Calculated properties

When Ta₂Zr (#139) is calculated with EAM (force field) (remark: without LO-TO splitting), the highest phonon wavenumber at q = 0 (without LO–TO splitting) is 179 cm-1.
When Sr2InNbN4 (C2/m) is calculated with PET-MAD-S 1.6+D3(BJ) (machine-learned potential) (remark: without LO-TO splitting), the highest phonon wavenumber at q = 0 (without LO–TO splitting) is 639 cm-1.
In experiments on Li2O (Fm-3m), the highest zone-centre phonon is 520 cm⁻¹ (antifluorite, powder, Raman spectroscopy). When antifluorite lithium oxide is calculated with MACE-MPA-0 (machine-learned potential) (remark: without LO-TO splitting), the highest phonon wavenumber at q = 0 (without LO–TO splitting) is 445 cm-1.
We ran vdW-DF-C09 on FHfN (#216) (remark: without LO-TO splitting) and found that its highest phonon wavenumber at q = 0 (without LO–TO splitting) is 538 cm-1.
When AgB₂C₂Li (#164) is calculated with PET-OMat-S (machine-learned potential) (remark: without LO-TO splitting), the highest phonon wavenumber at q = 0 (without LO–TO splitting) is 1081 cm-1.
In experiments on unstrained SrTiO3 (cubic perovskite, Pm-3m), the highest zone-centre phonon is 546 cm⁻¹ (earlier experimental reports). When tausonite (strontium titanate) (-1% uniaxial deformation along [001]) is calculated with rigid-ion Morse (force field) (remark: without LO-TO splitting), the highest phonon wavenumber at q = 0 (without LO–TO splitting) is 703 cm-1.
We ran DFT-LDA on ordered CdS₀.₅Te₀.₅ (#156) (under biaxial strain of +3% in the (0001) plane, other dimensions fixed) (remark: without LO-TO splitting) and found that its highest phonon wavenumber at q = 0 (without LO–TO splitting) is 249 cm-1.
We ran PET-OMAD-S (machine-learned potential) on AsInMo₆ (#200) (remark: without LO-TO splitting) and found that its highest phonon wavenumber at q = 0 (without LO–TO splitting) is 260 cm-1.
We ran SevenNet-l3i5 (machine-learned potential) on AlAsInP (#160) (-0.5% equibiaxial strain in (0001)) (remark: without LO-TO splitting) and found that its highest phonon wavenumber at q = 0 (without LO–TO splitting) is 364 cm-1.
We ran DFT (PBEsol) on hexagonal hafnium diboride (remark: without LO-TO splitting) and found that its highest phonon wavenumber at q = 0 (without LO–TO splitting) is 826 cm-1.
We ran DFT (PBE) on cubic ClCsO₄ (#216) (+1% uniaxial deformation along [110]) (remark: without LO-TO splitting) and found that its highest phonon wavenumber at q = 0 (without LO–TO splitting) is 1014 cm-1.
When Al₂LuO₆Y (#121) is calculated with DFT (r2SCAN) (remark: without LO-TO splitting), the highest phonon wavenumber at q = 0 (without LO–TO splitting) is 811 cm-1.
When AgCoSn₂ (#164) is calculated with DFT (PBEsol) (remark: without LO-TO splitting), the highest phonon wavenumber at q = 0 (without LO–TO splitting) is 226 cm-1.
When ordered Zn₀.₅Hg₀.₅S (#115) (-0.75% uniaxial deformation along [100]) is calculated with SevenNet-0 (machine-learned potential) (remark: without LO-TO splitting), the highest phonon wavenumber at q = 0 (without LO–TO splitting) is 277 cm-1.
When GeSeSnTe (#31) is calculated with optB88-vdW (remark: without LO-TO splitting), the highest phonon wavenumber at q = 0 (without LO–TO splitting) is 173 cm-1.
We ran PET-OMat-S (machine-learned potential) on CrO₃Ti (#161) (remark: without LO-TO splitting) and found that its highest phonon wavenumber at q = 0 (without LO–TO splitting) is 702 cm-1.
As measured, unstrained TiO2 (rutile, P42/mnm) has a highest zone-centre phonon of 826 cm⁻¹ (B2g, highest Raman-active mode). We ran DFT (PBEsol) on titanium dioxide-II (#60) (-0.5% uniaxial deformation along [001]) (remark: without LO-TO splitting) and found that its highest phonon wavenumber at q = 0 (without LO–TO splitting) is 807 cm-1.
We ran PET-OMAD-S (machine-learned potential) on B2 LiMg (Pm-3m) (at 6 GPa) (remark: without LO-TO splitting) and found that its highest phonon wavenumber at q = 0 (without LO–TO splitting) is 390 cm-1.
When HfPtS4 (P2/m) (+1.5% biaxial strain in the (100) plane, other dimensions held) is calculated with SevenNet-0+D3(BJ) (machine-learned potential) (remark: without LO-TO splitting), the highest phonon wavenumber at q = 0 (without LO–TO splitting) is 330 cm-1.
As measured, unstrained Sb (R-3m) has a highest zone-centre phonon of 155.8 cm⁻¹ (single crystal, 7 K, femtosecond pump-probe reflectivity). When rhombohedral antimony (+1% uniaxial deformation along [112̄0]) is calculated with DFT (PBEsol) (remark: without LO-TO splitting), the highest phonon wavenumber at q = 0 (without LO–TO splitting) is 139 cm-1.
When PbZrO₃ (lead zirconate) (#99) is calculated with DFT (PBEsol) (remark: without LO-TO splitting), the highest phonon wavenumber at q = 0 (without LO–TO splitting) is 554 cm-1.
We ran PET-OMat-S (machine-learned potential) on Nb3WO8 (Cmmm) (remark: without LO-TO splitting) and found that its highest phonon wavenumber at q = 0 (without LO–TO splitting) is 690 cm-1.
When Ba₃GeO₅ (#140) is calculated with rigid-ion Morse (force field) (remark: without LO-TO splitting), the highest phonon wavenumber at q = 0 (without LO–TO splitting) is 882 cm-1.
When ThCr2Si2-type As₂BaRu₂ (#139) is calculated with PET-OMAD-S (machine-learned potential) (remark: without LO-TO splitting), the highest phonon wavenumber at q = 0 (without LO–TO splitting) is 277 cm-1.